InAlSe3 (space group R32), (10-10) surface, 5.9 Å film
functional: DFT (PBE)
ionization energy: 5.6 eV

InSb (indium monoantimonide)
functional: CHGNet 0.3.0 (machine-learned potential)
volume: 37 Å³ per atom
expt.: volume 34.12 Å³/atom (diffraction)

ordered Hf0.75Zr0.25S2 (space group P2/m), isolated sheet, 1-layer slab
functional: PET-OMat-S+D3(BJ) (machine-learned potential)
formation energy: -1.6 eV per atom

(11-20) LuYO3 surface (space group P3m1), film thickness 3.6 Å
functional: DFT (PBEsol)
ionization energy: 4.7 eV

(100) Ti2Co4AgAl surface (space group Cmmm), film thickness 12.1 Å
functional: DFT (PBE)
density of states within about 0.2 eV of the Fermi level: 0.606 states/eV per atom

ordered Ga0.8Al0.2As0.2P0.6Sb0.2 (space group Cm)
functional: DFT (PBEsol)
density: 4.461 g/cm³
mean distance to the nearest neighbour: 2.395 Å
lattice constant a: 20.64 Å
lattice constant b: 3.976 Å
lattice constant c: 5.613 Å
β of the conventional cell: 105.7 °

ordered NbAs0.5P0.5 (space group Imm2)
functional: DFT-LDA
density of states within about 0.2 eV of the Fermi level: 0.184 states/eV per atom
mean Fermi velocity: 3.066 10⁵ m/s

CsCl-type CsBr (space group Pm-3m), (110) surface, 9.0 Å film
functional: SCAN
electron affinity: 0.8 eV

MoReSe4 (space group Cm), isolated sheet, 1-layer slab
functional: PBE+D3(BJ)
density of states within about 0.2 eV of the Fermi level: 0.427 states/eV per atom

In2Te5 (space group Cmc21)
functional: r2SCAN+D3(BJ)
remark: doubtful
hole mass (harmonic mean over directions): 0.379 m_e

MgCd2S2Se (space group P3m1), P incorporated on the S sublattice (P_S) (site 4 of 4), 25% P doping
functional: DFT (PBE)
lattice constant a: 4.164 Å
lattice constant c: 20.97 Å
mean distance from the doped site to its 4 nearest neighbours: 2.592 Å
change in volume per atom: -0.051 %

(100) CoNiSi2 surface (space group P21), film thickness 4.4 Å
functional: DFT (PBEsol)
work function: 4.8 eV

ordered Cd0.8Zn0.2Te (space group R3m)
functional: bond-order (force field)
shear modulus (Hill average): 17.13 GPa
Young's modulus (Hill average): 44.98 GPa
elastic constant C11: 64.55 GPa
elastic constant C12: 29.49 GPa
elastic constant C13: 25.64 GPa
elastic constant C33: 69.61 GPa

(11-20) NiAuSn2 surface (space group P-3m1), film thickness 12.5 Å
functional: DFT (PBEsol)
remark: doubtful: it includes the strain energy of another functional's geometry
surface energy: 1.1 J/m²

AlH3 (space group R-3c), (11-20) surface, 4.5 Å film
functional: PBE+D3
electron affinity: 3.4 eV

(100) ordered Hf0.5Ti0.5GeSi surface (space group C2), film thickness 8.7 Å
functional: DFT (PBEsol)
density of states within about 0.2 eV of the Fermi level: 0.483 states/eV per atom

(11-20) InGa2AsSb2 surface (space group P3m1), film thickness 4.4 Å
functional: BLYP
remark: doubtful: it includes the strain energy of another functional's geometry
surface energy: 0.2 J/m²

WMoSi4 (space group Cmme), neutral Mo-on-W antisite, 36-atom cell
functional: r2SCAN meta-GGA
density of states within about 0.4 eV of the Fermi level: 0.090 states/eV per atom

FeNiB2 (space group Amm2), Al incorporated on the Ni sublattice (Al_Ni), 1/6 substitution
functional: DFT (PBEsol)
density of states within about 0.4 eV of the Fermi level: 0.482 states/eV per atom
spin polarisation near the Fermi level: -21.15 %
net spin moment of the cell: 7.198 μB
largest spin moment on one atom: 1.209 μB

(010) Ta2GeTe surface (space group Imm2), film thickness 7.2 Å
functional: DFT (PBEsol)
work function: 4.4 eV

(010) NbWMo surface (space group Fmm2), film thickness 11.3 Å
functional: PET-OMat-S (machine-learned potential)
surface energy: 2.7 J/m²

ordered W0.25Mo0.75N (space group P-3m1)
functional: DFT (PBEsol)
lattice constant a: 2.832 Å
lattice constant c: 11.37 Å

(001) TaNb2Al9 surface (space group Immm), film thickness 5.7 Å
functional: WC
remark: doubtful: it includes the strain energy of another functional's geometry
surface energy: 2.2 J/m²

(11-20) ordered W0.5Mo0.5C surface (space group P-6m2), film thickness 4.3 Å
functional: DFT (PBEsol)
surface energy: 4.0 J/m²

CrNbS4 (space group P-6m2), Co incorporated on the Cr sublattice (Co_Cr), 1/4 substitution
functional: rVV10
remark: doubtful: the cells may be in different spin or electronic states, so their differences needn't come from the stated change
density of states within about 0.4 eV of the Fermi level: 0.616 states/eV per atom
spin polarisation near the Fermi level: 17.40 %
net spin moment of the cell: 3.363 μB
largest spin moment on one atom: 1.087 μB

cubic Laves phase SrPd2, neutral vacancy on the Sr sublattice (V_Sr), 24-atom host supercell
functional: DFT (PBEsol)
mean outward shift of the defect site's first shell of neighbours: -0.061 Å
largest shift of a host atom: 0.433 Å

TlGaSe2 (thallium gallium selenide) (space group I4/mcm)
functional: MACE-MPA-0 (machine-learned potential)
volume: 28 Å³ per atom
expt.: volume 26.01 Å³/atom (diffraction)

(11-20) In3PAs2 surface (space group P3m1), film thickness 8.5 Å
functional: SevenNet-l3i5 (machine-learned potential)
surface energy: 0.5 J/m²

HInO2 (space group Pmn21)
functional: HSE06@PBE
calculated band gap: 3.2 eV
expt.: optical gap 3.7 eV (at an unstated temperature, by diffuse reflectance, on a powder)

TaNbN (space group P3m1)
functional: DFT (PBEsol)
density of states within about 0.4 eV of the Fermi level: 0.414 states/eV per atom

Sc2InN3 (space group Immm)
functional: PET-OMat-S (machine-learned potential)
shear modulus (Hill average): 115.1 GPa
Young's modulus (Hill average): 284.4 GPa
Poisson's ratio (Hill average): 0.236
longitudinal speed of sound in a polycrystal: 7.656 km/s
transverse speed of sound in a polycrystal: 4.502 km/s
elastic Debye temperature: 648.4 K

(10-10) CaAg4Bi2 surface (space group R-3m), film thickness 7.0 Å
functional: DFT (PBE)
mean distance to the nearest neighbour: 2.865 Å
distance between the film's outermost nuclei: 7.655 Å
shortest distance between two atoms: 2.728 Å